Computed values

| crystal | symmetry | case | theory | remark | result | experiment |
|---|---|---|---|---|---|---|
| ZrSiO4 | P2 | - | PBE+U | - | volume 17.4 Å³ per atom | ZrSiO4 (I41/amd): volume = 10.97 Å³/atom (diffraction) |
| C7 Hf6 Ta1 | C2/m | - | DFT (PBE) | - | density of states within about 0.4 eV of the Fermi level 0.176 states/eV per atom | - |
| ZrBeSi | Cmcm | neutral Si vacancy, under +0.75% of biaxial strain in the (10-10) plane (on the ordered crystal's own axes), 24-atom cell, from the pure elements | PET-OMat-S+D3(BJ) (machine-learned potential) | - | defect formation energy 3.70 eV | - |
| B1 rubidium chloride | - | - | MACE-MPA-0 (machine-learned potential) | - | volume 37.0 Å³ per atom | volume = 35.60 Å³/atom (diffraction) |
| ordered Mg₀.₂₅Cd₀.₂₅Zn₀.₅S (112̄0) surface | P3m1 | 3.9 Å film | HSE06@PBE | - | computed smallest direct gap 3.986 eV | - |
| Al4 Rh1 Ru3 | Im3̄m | neutral vacant Ru site, 32-atom cell, from the pure elements | vdW-DF-cx | doubtful: it includes the strain energy of another functional's geometry | defect formation energy 1.67 eV | - |
| HfMoSi | Pnma | (001) surface, 8.1 Å film | PET-MAD-S 1.6 (machine-learned potential) | - | surface energy 2.69 J/m² | - |
| pentaniobium trisilicide | P6₃/mcm | neutral vacant Si site, 32-atom cell | DFT (PBE) | - | mean outward shift of the defect site's first shell of neighbours 0.007 Å; largest shift of a host atom 0.270 Å | - |
| Sb2S3 | R-3m | sheet, 2 layers | HSE06@PBE | - | ionization potential 5.78 eV | - |
| TaAlB4 | Pmmm | neutral Al-on-B antisite (site 1 of 2), 24-atom cell | DFT (PBE) | - | density of states within about 0.4 eV of the Fermi level 0.214 states/eV per atom | - |
| InGa5As6 | Cm | (010) surface, 6.1 Å film | PBE0@PBE | - | computed smallest direct gap 1.851 eV | - |
| Cu1 Ir1 Ni2 (110) surface | Pmmm | 8.5 Å film | optB86b-vdW | doubtful | work function 5.38 eV | - |
| LaTaO4 | Cmc21 | - | DFT (PBE) | - | energy of formation -3.23 eV per atom | - |
| Se4 Sn1 Zr1 | P2/m | ultrathin sheet, 2 layers | PBE+D3(BJ) | - | density of states within about 0.2 eV of the Fermi level 0.224 states/eV per atom | - |
| cupric oxide | P4₂/mmc | - | r2SCAN meta-GGA | - | density of states within about 0.4 eV of the Fermi level 0.567 states/eV per atom | - |
| ordered Sn₀.₅Si₂Ge₁.₅C | Cm | - | PET-OMAD-S (machine-learned potential) | without LO-TO splitting | top optical phonon 729 cm⁻¹ | - |
| germanium telluride | - | slab cut parallel to the (101̄0) plane, about 7 Å thick, with Se for the outermost Te | r2SCAN+SOC | - | ionization potential 4.76 eV | - |
| As1 Ba1 Y1 (100) surface | I4/mmm | 6.7 Å film | DFT (PBE) | - | work function 2.14 eV | - |
| C3 Nb2 Ta1 (001) surface | I4/mmm | 6.7 Å film | DFT (PBEsol) | - | density of states within about 0.2 eV of the Fermi level 0.381 states/eV per atom | - |
| Co2 Fe3 Ni3 | Pm | - | PET-OMat-S (machine-learned potential) | - | bulk modulus 89 GPa | - |
| FeB-type titanium monosilicide (001) surface | - | 10.0 Å film | DFT (PBE) | - | work function 4.08 eV | - |
| TiTaNbC3 | P3m1 | - | r2SCAN meta-GGA | - | density of states within about 0.4 eV of the Fermi level 0.314 states/eV per atom | - |
| ordered Sn₀.₂Si₀.₈C | R3m | neutral vacant Si site (site 1 of 4), 40-atom cell, from the pure elements | DFT (PBEsol) | - | defect formation energy 7.40 eV | - |
| C1 N1 Nb2 | Pmm2 | - | DFT (PBE) | - | density of states within about 0.4 eV of the Fermi level 0.513 states/eV per atom | - |
| Pt1 S1 Se3 Sn1 | P3m1 | Bi-on-S substitution, 1 in 4 | SevenNet-0 (machine-learned potential) | doubtful: it includes the strain energy of another functional's geometry | substitution energy 1.11 eV | - |
| Ag3 Al1 Cu3 Sn1 | Pm | - | r2SCAN meta-GGA | - | density of states within about 0.4 eV of the Fermi level 0.269 states/eV per atom | - |
| Mg2CdO3 | Immm | - | MACE-MPA-0 (machine-learned potential) | - | volume 11.1 Å³ per atom | - |
| Ir1 Si2 Ti1 | Pmc2₁ | - | r2SCAN+rVV10 | - | density of states within about 0.2 eV of the Fermi level 0.568 states/eV per atom | - |
| Al5InP6 | Cm | (010) surface, 17.6 Å film | PET-OMAD-S+D3(BJ) (machine-learned potential) | - | surface energy 1.29 J/m² | - |
| Pb2 S2 Sn1 Te1 (112̄0) surface | P3m1 | 4.3 Å film | DFT (PBEsol) | doubtful: it includes the strain energy of another functional's geometry | surface energy 0.27 J/m² | - |
| ordered Hf₀.₅Zr₀.₂₅Ti₀.₂₅NBr | Fmm2 | ultrathin sheet, 2 layers | PBE+D3(BJ) | - | computed smallest direct gap 1.109 eV | - |
| Al2 As1 Ga1 P2 (010) surface | Imm2 | 11.7 Å film | r2SCAN meta-GGA | doubtful: it includes the strain energy of another functional's geometry | surface energy 1.07 J/m² | - |